First-principles data

PET-OMat-S (machine-learned potential) gives IrMo₂Al in P4/mmm, No. 123 an elastic stiffness constant C44 of 158.2 GPa, a Hill-averaged Poisson ratio of 0.306, a polycrystalline P-wave velocity of 5.657 km s⁻¹, an isotropic aggregate VS of 2.988 km s⁻¹ and a Debye temperature ΘD from the average sound velocity of 402.1 K.

PET-MAD-S 1.6+D3(BJ) (machine-learned potential) predicts that InGa₆As₇ in R3m, No. 160 has an elastic stiffness constant C44 of 33.49 GPa.

SevenNet-0+D3(BJ) (machine-learned potential) predicts that Sc₂GaAlO₆ in R3, No. 146 (on the lattice of In2GaAlO6) has an elastic stiffness constant C44 of 70.05 GPa, a Hill-averaged Poisson ratio of 0.288, a polycrystalline P-wave velocity of 7.867 km s⁻¹, an isotropic aggregate VS of 4.294 km s⁻¹ and a Debye temperature ΘD from the average sound velocity of 639.9 K.

MACE-MPA-0 (machine-learned potential) gives GaSc3AlN5 in R3m an elastic stiffness constant C44 of 109.9 GPa, a Hill-averaged Poisson ratio of 0.258, a polycrystalline P-wave velocity of 8.886 km s⁻¹, an isotropic aggregate VS of 5.078 km s⁻¹ and a Debye temperature ΘD from the average sound velocity of 766.8 K.

PET-MAD-S 1.6 (machine-learned potential) predicts that Ti₃AlB₂ in P6₃/mmc, No. 194 has an elastic stiffness constant C44 of 92.74 GPa.

PET-MAD-S 1.6 (machine-learned potential) predicts that In8P3As2Sb3 in P3m1 has an elastic stiffness constant C44 of 20.68 GPa, a Hill-averaged Poisson ratio of 0.301, a hardness (Vickers, empirical estimate) of 3.697 GPa, a polycrystalline P-wave velocity of 4.010 km s⁻¹, an isotropic aggregate VS of 2.141 km s⁻¹ and a Debye temperature ΘD from the average sound velocity of 230.0 K.

MACE-MPA-0+D3(BJ) (machine-learned potential) gives K2Hg2AsSb in P-6m2 an elastic stiffness constant C44 of 13.43 GPa.

PET-OMat-S (machine-learned potential) predicts that TiWRuNi in P4mm, No. 99 has an elastic stiffness constant C44 of 87.17 GPa, a Hill-averaged Poisson ratio of 0.336, a polycrystalline P-wave velocity of 5.220 km s⁻¹, an isotropic aggregate VS of 2.595 km s⁻¹ and a Debye temperature ΘD from the average sound velocity of 357.1 K.

DFT (r2SCAN) predicts that Hg₂SeTe in R3m, No. 160 has an elastic stiffness constant C44 of 11.42 GPa, a Hill-averaged Poisson ratio of 0.365, a polycrystalline P-wave velocity of 2.819 km s⁻¹, an isotropic aggregate VS of 1.302 km s⁻¹ and a Debye temperature ΘD from the average sound velocity of 136.8 K.

PET-OMat-S (machine-learned potential) predicts that PbFe2ZrO6 in R3 has an elastic stiffness constant C44 of 43.36 GPa, a Hill-averaged Poisson ratio of 0.321, a polycrystalline P-wave velocity of 5.480 km s⁻¹, an isotropic aggregate VS of 2.812 km s⁻¹ and a Debye temperature ΘD from the average sound velocity of 404.1 K.

PET-OMAD-S (machine-learned potential) gives Sn₄Ge₇Si in P3m1, No. 156 an elastic stiffness constant C44 of 19.99 GPa.

Measurements on Pt3In (Pm-3m) find a Debye temperature of 272 K (Cu3Au type, calorimetric, extrapolated to 0 K). DFT (LDA) predicts that L12 Pt₃In in Pm-3m, No. 221 has an elastic stiffness constant C44 of 100.8 GPa, a Hill-averaged Poisson ratio of 0.354, a polycrystalline P-wave velocity of 4.350 km s⁻¹, an isotropic aggregate VS of 2.066 km s⁻¹ and a Debye temperature ΘD from the average sound velocity of 276.5 K.

MACE-MPA-0 (machine-learned potential) predicts that TaNbMo₃Mn in R3m, No. 160 has an elastic stiffness constant C44 of 52.34 GPa.

SevenNet-l3i5 (machine-learned potential) gives La₃TiAl₂O₉ in P4/mmm, No. 123 an elastic stiffness constant C44 of 93.72 GPa, a Hill-averaged Poisson ratio of 0.298, a polycrystalline P-wave velocity of 7.048 km s⁻¹, an isotropic aggregate VS of 3.783 km s⁻¹ and a Debye temperature ΘD from the average sound velocity of 556.2 K.

Measurements on TaC (Fm-3m) find a C44 of 190 GPa (B1, single crystal, neutron data), a Poisson's ratio of 0.24 (experiment of Brown et al. 1966) and a Debye temperature of 572 K (NaCl type, from elastic constants). LAK predicts that rock-salt TaC in Fm-3m has an elastic stiffness constant C44 of 189.1 GPa, a Hill-averaged Poisson ratio of 0.220, a polycrystalline P-wave velocity of 6.700 km s⁻¹, an isotropic aggregate VS of 4.015 km s⁻¹ and a Debye temperature ΘD from the average sound velocity of 588.6 K.

PET-OMat-S (machine-learned potential) predicts that CdNiO₂ in R-3m, No. 166 has an elastic stiffness constant C44 of 57.96 GPa.